1. CdCu4O5 (I-4m2): DFT-PBEsol average volume per atom 12 Å³/atom
2. InGa3P4 (Pm), at 6 GPa: DFT-PBEsol average volume per atom 20 Å³/atom
3. indium sulfide (I4₁md): DFT-HSE06 average volume per atom 31 Å³/atom; vs expt.: In2S3 (R-3c): volume = 21.83 Å³/atom (diffraction)
4. Ge₂Sn (Imm2): TM average volume per atom 26 Å³/atom
5. HfTa₃CN₃ (Pm-3m): DFT (LDA) average volume per atom 11 Å³/atom
6. MgYNO (P4/mmm): r²SCAN+rVV10 average volume per atom 13 Å³/atom
7. 2H-copper gallium oxide: DFT-r2SCAN average volume per atom 11 Å³/atom; vs expt.: CuGaO2 (R-3m): volume = 11.32 Å³/atom (diffraction)
8. BeMg3Te4 (Cm), -0.5% uniaxial strain along [010]: DFT-PBEsol average volume per atom 30 Å³/atom